{"compound": "Rb2FeTe3O12", "space_group": "R-3m", "method": "r2SCAN shifted to the HSE06 gap", "RI at 589 nm (polarization ⊥ c)": 2.12, "refractive index nc at 589 nm": 2.46}
{"compound": "TmMoO4Br", "space_group": "P-1", "method": "r2SCAN shifted to the HSE06 gap", "index of refraction at 15° to the b-axis for a wavelength of 589 nm": 2.02, "refractive index at 589 nm in a direction 20° from the a axis": 2.10, "refractive index n for 589 nm light polarised normal to (001)": 2.14}
{"compound": "K2N2SO5", "space_group": "Pnma", "method": "r2SCAN shifted to the HSE06 gap", "index of refraction for a-polarized light (589 nm)": 1.75, "nb(589 nm)": 1.54, "refractive index nc at 589 nm": 1.78}
{"compound": "cuprorivaite (CaCuSi4O10)", "method": "r2SCAN shifted to the HSE06 gap", "RI at 589 nm (polarization ⊥ c)": 1.60, "refractive index nc at 589 nm": 1.56, "experiment": "refractive index = 1.635 (Egyptian blue, single crystal, at 589 nm, in the basal plane), refractive index = 1.59 (cuprorivaite, at 589 nm, along c)"}
{"compound": "HgGa2Te2S2", "space_group": "C2", "method": "r2SCAN+rVV10 shifted to the HSE06 gap", "refractive index at 589 nm in a direction 4° from the a axis": 3.12, "nb(589 nm)": 3.12, "RI at 589 nm (close to the ab-plane normal)": 3.46}
{"compound": "Fr2RbPdF6", "space_group": "I4/mmm", "method": "r2SCAN shifted to the HSE06 gap", "RI at 589 nm (polarization ⊥ c)": 1.63, "refractive index nc at 589 nm": 1.62}
{"compound": "RaAl2As2O7", "space_group": "R32", "method": "r2SCAN shifted to the HSE06 gap", "RI at 589 nm (polarization ⊥ c)": 1.76, "refractive index nc at 589 nm": 1.70}
{"compound": "NaBiNiO4", "space_group": "Imma", "method": "r2SCAN+U shifted to the HSE06 gap", "index of refraction for a-polarized light (589 nm)": 2.05, "nb(589 nm)": 2.17, "refractive index nc at 589 nm": 2.26}
{"compound": "Ca2Al2SiO7", "space_group": "P-421m", "method": "r2SCAN shifted to the HSE06 gap", "RI at 589 nm (polarization ⊥ c)": 1.68, "refractive index nc at 589 nm": 1.67, "experiment": "refractive index = 1.669 (gehlenite, single crystal, at 589 nm, in the basal plane, 298 K), refractive index = 1.658 (gehlenite, single crystal, at 589 nm, along c, 298 K)"}
{"compound": "CsMgSbCl6", "space_group": "P312", "method": "r2SCAN+rVV10 shifted to the HSE06 gap", "RI at 589 nm (polarization ⊥ c)": 1.87, "refractive index nc at 589 nm": 1.84}
{"compound": "C3H11ClNOP", "space_group": "P-1", "method": "r2SCAN+rVV10 shifted to the HSE06 gap", "index of refraction at 39° to the b-axis for a wavelength of 589 nm": 1.60, "index of refraction at 53° to the b-axis for a wavelength of 589 nm": 1.60, "refractive index at 589 nm in a direction 30° from the a axis": 1.63}
{"compound": "hexagonal ZnIn2S4", "space_group": "P-3m1", "method": "r2SCAN+rVV10 shifted to the HSE06 gap", "RI at 589 nm (polarization ⊥ c)": 2.59, "refractive index nc at 589 nm": 2.66, "experiment": "ZnIn2S4 (R3m): refractive index = 2.5 (single crystal, at 480 nm, interference fringes at 10 micrometre wavelength)"}
{"compound": "SrAsSe2F", "space_group": "P4/nmm", "method": "r2SCAN+rVV10 shifted to the HSE06 gap", "RI at 589 nm (polarization ⊥ c)": 1.20, "refractive index nc at 589 nm": 2.83}
{"compound": "Rb3IrO4", "space_group": "I4/mmm", "method": "r2SCAN shifted to the HSE06 gap", "RI at 589 nm (polarization ⊥ c)": 2.27, "refractive index nc at 589 nm": 1.69}
{"compound": "CsSnBi", "space_group": "P63mc", "method": "r2SCAN+rVV10 shifted to the HSE06 gap", "RI at 589 nm (polarization ⊥ c)": 4.28, "refractive index nc at 589 nm": 3.28}
{"compound": "ZnGeP", "space_group": "C2/m", "method": "r2SCAN shifted to the HSE06 gap", "nb(589 nm)": 3.78, "refractive index n for 589 nm light polarised at 13° to the c axis": 3.94, "refractive index at 589 nm in a direction 18° from the a axis": 4.89}
{"compound": "Hf3ZrO8", "space_group": "P1", "method": "r2SCAN shifted to the HSE06 gap", "refractive index nc at 589 nm": 2.12, "index of refraction at 589 nm for light polarized almost perpendicular to the ac-plane": 2.13, "refractive index at 589 nm in a direction 3° from the a axis": 2.17}
{"compound": "Sr2Al2GeO7", "space_group": "P21", "method": "r2SCAN shifted to the HSE06 gap", "nb(589 nm)": 1.68, "refractive index nc at 589 nm": 1.69, "index of refraction for a-polarized light (589 nm)": 1.71}
{"compound": "BaAg2SnTe3Se", "space_group": "P1", "method": "r2SCAN+rVV10 shifted to the HSE06 gap", "refractive index n for 589 nm light polarised at 35° to the c axis": 3.13, "refractive index n for 589 nm light polarised at 55° to the c axis": 3.34, "index of refraction at 38° to the b-axis for a wavelength of 589 nm": 3.81}
{"compound": "Cs3PdCl7", "space_group": "P4/mbm", "method": "r2SCAN+rVV10 shifted to the HSE06 gap", "RI at 589 nm (polarization ⊥ c)": 2.18, "refractive index nc at 589 nm": 2.09}
{"compound": "PdAu2F8", "space_group": "P21/c", "method": "r2SCAN shifted to the HSE06 gap", "refractive index at 589 nm in a direction 3° from the a axis": 1.65, "RI at 589 nm (close to the ab-plane normal)": 2.02, "nb(589 nm)": 2.03}
{"compound": "Mn(SO2)2(AsF6)2", "space_group": "Fdd2", "method": "r2SCAN+U shifted to the HSE06 gap", "index of refraction for a-polarized light (589 nm)": 1.52, "nb(589 nm)": 1.54, "refractive index nc at 589 nm": 1.48}
{"compound": "Na3B5O8S", "space_group": "P21/c", "method": "r2SCAN shifted to the HSE06 gap", "refractive index at 589 nm in a direction 37° from the a axis": 1.62, "nb(589 nm)": 1.66, "refractive index n for 589 nm light polarised at 33° to the c axis": 1.68}
{"compound": "Ca3Al2P4", "space_group": "C2/c", "method": "r2SCAN shifted to the HSE06 gap", "refractive index n for 589 nm light polarised at 39° to the c axis": 2.97, "refractive index at 589 nm in a direction 38° from the a axis": 3.10, "nb(589 nm)": 3.15}